Computed values

Fr2TlGaCl6 in Fm-3m / DFT (r2SCAN) / wavenumber of the lowest-lying optical phonon at the Brillouin zone centre (negative if imaginary): 33.78 cm-1 / average ε∞: 3.286 / n∞ (orientational average): 1.813 / optical anisotropy Δn (ne − no): 0.000
Ba2AgP in R3m / SCAN / E_form: -0.78 eV atom⁻¹
Ba2SrNBi in P4/mmm / DFT (r2SCAN) / lattice parameter a: 5.534 angstrom / lattice parameter c: 5.283 angstrom / ρ: 6.008 g/cm³ / mean nearest-neighbour (NN) spacing: 2.928 angstrom
MgAl3O in Pm-3m / hybrid DFT (HSE06) (remark: without LO-TO splitting) / top zone-centre optical mode: 242 cm-1
Ti4Ru3Cu in Pmmm / DFT-PBEsol / volume per atom: 14.1 A^3/atom
KB2BiO6 in R-3 / r²SCAN+D3(BJ) / average ε∞: 3.469 / n∞ (orientational average): 1.862 / optical anisotropy Δn (ne − no): -0.396
CaZn2Ga2N4 in Cm / PBEsol+D3 / volume per atom: 12.0 A^3/atom
AuCu6Si in P-6m2 / DFT (r2SCAN) / lattice parameter a: 5.205 angstrom / lattice parameter c: 4.231 angstrom / ρ: 10.14 g/cm³ / mean nearest-neighbour (NN) spacing: 2.549 angstrom
Sr2CdSb2 in Cmc21 / LAK / calculated direct gap Eg,dir: 1.229 eV
V7Mo in I4/mmm / DFT-PBEsol / wavenumber of the lowest-lying optical phonon at the Brillouin zone centre (negative if imaginary): 148.4 cm-1
CaGeTeSe in P2/m / DFT (r2SCAN) / hole effective mass (harmonic mean over directions): 0.479 m0 / highest phonon frequency at q = 0 for the cell used in the calculation: 231.7 cm-1
ordered Rb0.5Na0.5ZnP in P-3m1 / r²SCAN+D4 / calculated bandgap energy: 1.33 eV
ilmenite-type LiNbO3 / hybrid DFT (HSE06) (remark: without LO-TO splitting) / top zone-centre optical mode: 810 cm-1 [measured: highest zone-centre phonon = 738 cm⁻¹ (powder, Raman scattering)]
InAl2P2Sb in Imm2 / DFT (r2SCAN) / calculated bandgap energy: 0.56 eV
ZnLaRu2Ge2 in P4mm, in the MgLaRu2Ge2 lattice / DFT-PBEsol / product of resistivity and electron mean free path along the c direction: 30.74 10⁻¹⁶ Ω m²
MgLaAgSiGe in C2221 / SevenNet-0 (machine-learned potential) / GH: 26.22 GPa / Young's modulus E in the Hill approximation: 70.25 GPa / highest phonon frequency at q = 0 for the cell used in the calculation: 334.7 cm-1 / mixing energy relative to MgLaAgSi2 and MgLaAgGe2 in the I-4m2 structure: 7.759 meV atom⁻¹ / Poisson's ratio (Voigt–Reuss–Hill average): 0.340 / aggregate compressional wave velocity VP: 4.292 km/s
Zr4In2BO in P-3m1 / MACE-MPA-0 (machine-learned potential) / volume per atom: 18.4 A^3/atom
TlCdInI3Br3 in P1 / DFT-PBEsol / aggregate compressional wave velocity VP: 2.134 km/s / vt (polycrystal): 1.043 km/s / elastic-constant Debye temperature TD: 105.0 K
ordered Cd0.75Hg0.25S0.5Te0.5 in P3m1 / MACE-MPA-0 (machine-learned potential) / volume per atom: 31.6 A^3/atom
D019 Ti3Sn / DFT (r2SCAN) / wavenumber of the lowest-lying optical phonon at the Brillouin zone centre (negative if imaginary): 80.62 cm-1
FrTl2NbS4 in I-42m, +0.8% uniaxial strain along [110] / DFT-PBEsol / static k value: 15.1
B2AsSb in P-4m2, [100]–[001] shear strain: +1.5% / hybrid DFT (HSE06) / calculated bandgap energy: 1.39 eV
In4NP2As in Cm / GFN1-xTB (tight binding) / GH: 21.48 GPa / Young's modulus E in the Hill approximation: 57.77 GPa / Poisson's ratio (Voigt–Reuss–Hill average): 0.345 / empirical-model Hv: 3.243 GPa / aggregate compressional wave velocity VP: 4.163 km/s / vt (polycrystal): 2.026 km/s
Ge3Si2C in I-4m2, (001) biaxial strain, ε = -1% / PET-MAD-S 1.6 (machine-learned potential) / energy relative to the unstrained structure: 1.935 meV atom⁻¹ / mean in-plane stress (negative in compression): -1.736 GPa